We ran PET-OMat-S (machine-learned potential) on monoclinic AlIn$_{3}$SbAs$_{3}$ (space group Pm, #6) (remark: without LO-TO splitting) and found that its highest Γ-point phonon frequency is 307 cm^-1.

When hexagonal NbRu$_{3}$ (space group P6$_{3}$/mmc, #194) (lattice fixed to that of VRu$_{3}$) is calculated with HSE06 hybrid DFT (remark: without LO-TO splitting), the highest Γ-point phonon frequency is 279 cm^-1.

We ran DFT (PBEsol) on high-pressure clinoenstatite (magnesium metasilicate) (-2.25% isotropic strain within the (001) plane) (remark: without LO-TO splitting) and found that its highest Γ-point phonon frequency is 1067 cm^-1. Experiment gives unstrained MgSiO3 (R-3) a highest zone-centre phonon of 802 cm⁻¹ (powder, 293 K, Raman spectroscopy).

When trigonal Ba$_{2}$SeH$_{2}$ (space group P-3m1, #164) (under 8 GPa pressure) is calculated with r2SCAN meta-GGA (remark: without LO-TO splitting), the highest Γ-point phonon frequency is 881 cm^-1.

We ran HSE06 hybrid DFT on orthorhombic Ga$_{3}$AlP$_{2}$Sb$_{2}$ (space group Cmm2, #35) (+4.5% strain applied along the [001] axis) (remark: without LO-TO splitting) and found that its highest Γ-point phonon frequency is 382 cm^-1.

We ran rVV10 on alpha-plumbous oxide (+3% isotropic strain within the (110) plane) (remark: without LO-TO splitting) and found that its highest Γ-point phonon frequency is 389 cm^-1.

When monoclinic Sc$_{6}$P$_{3}$TeSe$_{2}$ (space group C2/m, #12) is calculated with r2SCAN meta-GGA (remark: without LO-TO splitting), the highest Γ-point phonon frequency is 366 cm^-1.

When kesterite Ag$_{2}$ZnSnTe$_{4}$ (+1.5% isotropic strain within the (001) plane) is calculated with r2SCAN meta-GGA (remark: without LO-TO splitting), the highest Γ-point phonon frequency is 176 cm^-1.

We ran r2SCAN meta-GGA on rhombohedral aluminium monoxycarbide (space group R-3m, #166) (+1% isotropic strain within the (11-20) plane) (remark: without LO-TO splitting) and found that its highest Γ-point phonon frequency is 768 cm^-1.

When rhombohedral Sc$_{6}$WO$_{12}$ (space group R-3, #148) is calculated with HSE06 hybrid DFT (remark: without LO-TO splitting), the highest Γ-point phonon frequency is 860 cm^-1.

We ran MACE-MPA-0 (machine-learned potential) on orthorhombic Mg$_{3}$RhGa$_{2}$ (space group Immm, #71) (uniaxial strain ∥ [100]: +2%, transverse dimensions constant) (remark: doubtful: it relaxed to a cell whose proportions differ from the given one's by over 8%; without LO-TO splitting) and found that its highest Γ-point phonon frequency is 261 cm^-1.

We ran DFT (PBEsol) on rhombohedral Ti$_{2}$Nb$_{3}$ (space group R-3m, #166) (remark: without LO-TO splitting) and found that its highest Γ-point phonon frequency is 220 cm^-1.

When Ga4As3Bi (space group P-43m) is calculated with GAM (remark: without LO-TO splitting), the highest Γ-point phonon frequency is 218 cm^-1.

We ran MACE-MPA-0 (machine-learned potential) on rhombohedral ZnPbF$_{6}$ (space group R-3, #148) (remark: without LO-TO splitting) and found that its highest Γ-point phonon frequency is 499 cm^-1.

We ran PET-OMat-S (machine-learned potential) on orthorhombic MgSn$_{3}$Se$_{4}$ (space group Cmmm, #65) (remark: without LO-TO splitting) and found that its highest Γ-point phonon frequency is 182 cm^-1.

When rhombohedral LuIn$_{3}$GaN$_{5}$ (space group R3m, #160) is calculated with DFT (PBEsol) (remark: without LO-TO splitting), the highest Γ-point phonon frequency is 654 cm^-1.